| Crystal | Symmetry | Case | measured | Functional | Remark | Result |
|---|---|---|---|---|---|---|
| rhombohedral Cs2Rb2BeP2 | R-3m, #166 | - | - | r2SCAN | - | cell volume per atom 38.7 Å^3/atom |
| tetragonal In2Te5 | I4/m, #87 | - | - | PET-OMAD-S (machine-learned potential) | without LO-TO splitting | maximum zone-center phonon frequency (no LO-TO splitting) 188 cm^-1 |
| LaAu2AgAl2 | P-3m1 | - | - | PBEsol | - | compression modulus 100 GPa |
| rhombohedral Zn5SeTe4 | R3m, #160 | - | - | r2SCAN+D3(BJ)-ATM | - | ΔEf -0.58 eV per atom |
| rhombohedral InGeTe2 | R-3m, #166 | +3% (0001) biaxial strain, out-of-plane dimension fixed | - | PBEsol | without LO-TO splitting | maximum zone-center phonon frequency (no LO-TO splitting) 134 cm^-1 |
| VPd2Ag | P4/mmm | - | - | LDA | - | Debye temperature derived from elastic moduli 354.6 K |
| orthorhombic Ba2Au3Ga | Pmm2, #25 | - | - | PBEsol | without LO-TO splitting | maximum zone-center phonon frequency (no LO-TO splitting) 181 cm^-1 |
| tetragonal Ir4Ni2AlIn5 | I4/mmm, #139 | - | - | PBEsol | - | min. optical phonon freq. at Γ (imag. as negative) 66.73 cm^-1 |
| Al3As2Sb | P3m1 | - | - | PBEsol | - | min. optical phonon freq. at Γ (imag. as negative) 50.98 cm^-1 |
| orthorhombic Y2Rh4AlGa3 | Amm2, #38 | - | - | PBEsol | - | ΔEf -0.82 eV per atom |
| rhombohedral Mg2AlNbO6 | R3, #146 | - | - | MACE-MPA-0 (machine-learned potential) | - | cell volume per atom 10.5 Å^3/atom |
| orthorhombic Ca3GeO | Imma, #74 | +2.25% (001) biaxial strain, out-of-plane dimension fixed | Ca3GeO (Imma): optical gap = 0.8 eV (from a Tauc plot for a direct gap, at room temperature, by diffuse reflectance, on a pressed powder) | HSE03 | - | calculated direct gap Eg,dir 0.500 eV |
| tetragonal Cs2MgCdAs2 | P-4m2, #115 | - | - | r2SCAN | - | electron effective mass 0.20 m_e |
| hexagonal ZrCu2Ga | P6_3/mmc, #194 | at the lattice parameters of ZrCu2Sn | - | HSE06 | - | calculated VBM–CBM gap 0.00 eV |
| trigonal SrLa2Se3 | P-3m1, #164 | - | - | MS0 | - | cell volume per atom 29.2 Å^3/atom |
| Heusler Co2FeSn | Fm-3m, #225 | - | - | RPA@PBEsol | doubtful: it includes the strain energy of another functional's geometry | ΔEf -0.10 eV per atom |